First-principles data

laitakarite (Bi$_{4}$Se$_{3}$), (0001) plane strained biaxially by +1% by r²SCAN+D3(BJ) => lattice parameter a 4.311 Å, c 40.23 Å, calculated density 8.255 g/cm^3, average distance from each atom to its closest neighbor 2.954 Å, shortest Se–neighbor distance in the first coordination shell 2.893 Å, maximum first-shell bond length around selenium 3.092 Å [measured: unstrained Bi4Se3 (R-3m): a = 4.27, c = 39.9 Å (single crystal)]
CCl2F2 in Fdd2, at 1.5 GPa by r²SCAN+D3(BJ) => lattice parameter a 9.792 Å, b-axis lattice constant 14.24 Å, c 4.945 Å, calculated density 2.329 g/cm^3, average distance from each atom to its closest neighbor 1.503 Å, shortest F–neighbor distance in the first coordination shell 1.335 Å [measured: CCl2F2 (Fdd2): a = 10.168, b = 14.964, c = 5.1 Å (1.5 K, powder neutron diffraction, on the paper's own axes)]
Sc3CuO6 in P-1, +3% biaxial strain in the (010) plane by DFT (r2SCAN) => lattice parameter a 3.357 Å, b-axis lattice constant 5.055 Å, c 6.804 Å, calculated density 4.332 g/cm^3, average distance from each atom to its closest neighbor 1.957 Å, shortest Sc–neighbor distance in the first coordination shell 2.054 Å
A15 trivanadium silicide, uniaxially strained by +0.8% along [111] by DFT (r2SCAN) => lattice parameter a 4.681 Å, calculated density 5.857 g/cm^3, average distance from each atom to its closest neighbor 2.410 Å, shortest Si–neighbor distance in the first coordination shell 2.616 Å, maximum first-shell bond length around silicon 2.618 Å, strain averaged over the two transverse directions -0.298 % [measured: unstrained V3Si (A15 (beta-W type), Pm-3n): a = 4.721 Å (X-ray diffraction); unstrained V3Si (Pm-3n): density 5.74 g/cm³ (specific gravity)]
ordered Sc$_{0.5}$Al$_{0.5}$N in P3m1, (11$\bar{2}$0) plane strained biaxially by +1% by DFT (r2SCAN) => lattice parameter a 3.341 Å, c 5.235 Å, calculated density 3.310 g/cm^3, average distance from each atom to its closest neighbor 1.944 Å, shortest Al–neighbor distance in the first coordination shell 1.882 Å, maximum first-shell bond length around aluminum 1.998 Å
Ga$_{2}$Na$_{2}$O$_{2}$SSe in Pm by DFT (r2SCAN) => lattice parameter a 5.647 Å, b-axis lattice constant 3.734 Å, c 7.251 Å, calculated density 3.567 g/cm^3, average distance from each atom to its closest neighbor 2.097 Å, interaxial angle β in the conventional cell 90.11 °
SnAu$_{2}$Ba$_{2}$As in P$\bar{6}$m2 by DFT (r2SCAN) => lattice parameter a 4.641 Å, c 9.623 Å, calculated density 7.976 g/cm^3, average distance from each atom to its closest neighbor 2.954 Å
CdI2-type hafnium disulfide, uniaxially strained by +1% along [1$\bar{1}$00] by r²SCAN+D3(BJ) => lattice parameter a 3.645 Å, c 5.854 Å, calculated density 6.015 g/cm^3, average distance from each atom to its closest neighbor 2.535 Å, shortest S–neighbor distance in the first coordination shell 2.535 Å, maximum first-shell bond length around sulfur 2.543 Å [measured: unstrained HfS2 (CdI2 type, P-3m1): a = 3.635 Å; unstrained HfS2 (P-3m1): density 6.03 g/cm³]
ZnBiI in Cmcm, -0.8% uniaxial strain along [001] by r²SCAN+D3(BJ) => lattice parameter a 4.779 Å, b-axis lattice constant 21.06 Å, c 4.259 Å, calculated density 6.218 g/cm^3, average distance from each atom to its closest neighbor 2.680 Å, shortest Zn–neighbor distance in the first coordination shell 2.673 Å
Zn$_{2}$MgS$_{3}$ in I$\bar{4}$m2, at 2 GPa by DFT (r2SCAN) => lattice parameter a 3.834 Å, c 16.32 Å, calculated density 3.477 g/cm^3, average distance from each atom to its closest neighbor 2.337 Å, shortest S–neighbor distance in the first coordination shell 2.322 Å, maximum first-shell bond length around sulfur 2.405 Å
PtRh$_{2}$V in P4/mmm by DFT (r2SCAN) => lattice parameter a 3.828 Å, c 3.770 Å, calculated density 13.58 g/cm^3, average distance from each atom to its closest neighbor 2.686 Å
ordered Ga$_{0.5}$Al$_{0.5}$N in Pmmn, (100) plane strained biaxially by -1% by DFT (r2SCAN) => lattice parameter a 2.933 Å, b-axis lattice constant 4.087 Å, c 5.796 Å, calculated density 5.962 g/cm^3, average distance from each atom to its closest neighbor 2.028 Å, shortest N–neighbor distance in the first coordination shell 2.015 Å
Al2BiAsTe4 in P2/m by DFT (r2SCAN) => lattice parameter a 7.225 Å, b-axis lattice constant 4.173 Å, c 7.758 Å, calculated density 6.443 g/cm^3, average distance from each atom to its closest neighbor 2.898 Å, interaxial angle β in the conventional cell 110.8 °
InCa$_{2}$KCl$_{6}$ in R3 by DFT (r2SCAN) => lattice parameter a 7.488 Å, c 18.39 Å, calculated density 2.493 g/cm^3, average distance from each atom to its closest neighbor 2.807 Å
InAgMg$_{2}$Se$_{4}$ in Cm by hybrid DFT (HSE06) => lattice parameter a 15.55 Å, b-axis lattice constant 4.261 Å, c 7.418 Å, calculated density 4.466 g/cm^3, average distance from each atom to its closest neighbor 2.569 Å, interaxial angle β in the conventional cell 117.4 °
TlAgTe in Pnma by hybrid DFT (HSE06) => lattice parameter a 8.756 Å, b-axis lattice constant 4.910 Å, c 8.023 Å, calculated density 8.469 g/cm^3, average distance from each atom to its closest neighbor 3.016 Å, shortest Te–neighbor distance in the first coordination shell 2.831 Å [measured: a = 8.775, b = 4.867, c = 7.763 Å (diffraction, on the paper's own axes)]
InBSb$_{2}$ in P$\bar{4}$m2, uniaxially strained by -0.8% along [001] by DFT-PBEsol => lattice parameter a 4.064 Å, c 6.123 Å, calculated density 6.060 g/cm^3, average distance from each atom to its closest neighbor 2.461 Å, shortest In–neighbor distance in the first coordination shell 2.749 Å, maximum first-shell bond length around indium 2.749 Å
BeMn3Te4 in Cm by DFT-PBEsol => lattice parameter a 7.092 Å, b-axis lattice constant 4.207 Å, c 14.44 Å, calculated density 5.273 g/cm^3, average distance from each atom to its closest neighbor 2.561 Å, interaxial angle β in the conventional cell 90.15 °
Cr$_{3}$Ta$_{4}$ in P6/mmm, uniaxially strained by +2.4% along [0001] by DFT (r2SCAN) => lattice parameter a 4.839 Å, c 5.363 Å, calculated density 13.43 g/cm^3, average distance from each atom to its closest neighbor 2.596 Å, shortest Cr–neighbor distance in the first coordination shell 2.419 Å, maximum first-shell bond length around chromium 2.419 Å
CrS2 in Pa-3 by DFT (r2SCAN) => lattice parameter a 5.770 Å, calculated density 4.016 g/cm^3, average distance from each atom to its closest neighbor 2.386 Å
rock-salt TaC in Fm-3m by DFT (r2SCAN) => lattice parameter a 4.462 Å, calculated density 14.42 g/cm^3, average distance from each atom to its closest neighbor 2.231 Å [measured: a = 4.452 Å, density 14.53 g/cm³ (rock-salt (B1), X-ray diffraction)]
Cd$_{2}$KCsSPo$_{2}$ in Cm by hybrid DFT (HSE06) => lattice parameter a 14.94 Å, b-axis lattice constant 4.719 Å, c 8.867 Å, calculated density 5.296 g/cm^3, average distance from each atom to its closest neighbor 2.866 Å, interaxial angle β in the conventional cell 121.8 °
CdAs2 in I4122 by DFT (r2SCAN) => lattice parameter a 8.049 Å, c 4.713 Å, calculated density 5.704 g/cm^3, average distance from each atom to its closest neighbor 2.537 Å [measured: a = 7.95, c = 4.68 Å (tetragonal), density 5.8 g/cm³ (directly measured)]
ordered Sn$_{0.125}$Si$_{0.875}$ in I$\bar{4}$2m, (001) plane strained biaxially by -1% by DFT (r2SCAN) => lattice parameter a 5.521 Å, c 11.22 Å, calculated density 3.062 g/cm^3, average distance from each atom to its closest neighbor 2.373 Å, shortest Sn–neighbor distance in the first coordination shell 2.550 Å, maximum first-shell bond length around tin 2.550 Å
Pb3SnS2Se2 in Cmmm, at 4 GPa by DFT (r2SCAN) => lattice parameter a 8.358 Å, b-axis lattice constant 11.84 Å, c 4.175 Å, calculated density 7.739 g/cm^3, average distance from each atom to its closest neighbor 2.936 Å, shortest Pb–neighbor distance in the first coordination shell 2.954 Å
ordered RbLiMg$_{0.5}$Zn$_{0.5}$Se$_{2}$ in C222 by DFT (r2SCAN) => lattice parameter a 5.973 Å, b-axis lattice constant 14.20 Å, c 5.975 Å, calculated density 3.870 g/cm^3, average distance from each atom to its closest neighbor 2.749 Å
AgPdY$_{2}$ in P4/mmm by DFT (r2SCAN) => lattice parameter a 3.566 Å, c 7.113 Å, calculated density 7.199 g/cm^3, average distance from each atom to its closest neighbor 3.064 Å
ordered In$_{0.25}$Ga$_{0.75}$P$_{0.75}$As$_{0.25}$ in R3m by hybrid DFT (HSE06) => lattice parameter a 3.970 Å, c 39.21 Å, calculated density 4.579 g/cm^3, average distance from each atom to its closest neighbor 2.411 Å, shortest Ga–neighbor distance in the first coordination shell 2.371 Å, maximum first-shell bond length around gallium 2.442 Å
ZrTe$_{2}$S$_{6}$ in C2/m by r²SCAN+D3(BJ) => lattice parameter a 12.06 Å, b-axis lattice constant 3.746 Å, c 10.61 Å, calculated density 4.079 g/cm^3, average distance from each atom to its closest neighbor 2.599 Å, interaxial angle β in the conventional cell 113.8 °
Al$_{3}$CuNi$_{2}$ in Cmmm, at 10 GPa by DFT (r2SCAN) => lattice parameter a 3.998 Å, b-axis lattice constant 12.00 Å, c 2.861 Å, calculated density 6.335 g/cm^3, average distance from each atom to its closest neighbor 2.439 Å, shortest Al–neighbor distance in the first coordination shell 2.430 Å
ferroelectric orthorhombic hafnium oxide by DFT (r2SCAN) => lattice parameter a 5.222 Å, b-axis lattice constant 5.008 Å, c 5.036 Å, calculated density 10.61 g/cm^3, average distance from each atom to its closest neighbor 2.052 Å, shortest Hf–neighbor distance in the first coordination shell 2.025 Å [measured: HfO2 (phase not stated): density 10.108 g/cm³ (X-ray diffraction)]
AuNO2F6 in P2/m by r²SCAN+D3(BJ) (remark: doubtful) => lattice parameter a 4.796 Å, c 4.881 Å, average distance from each atom to its closest neighbor 1.670 Å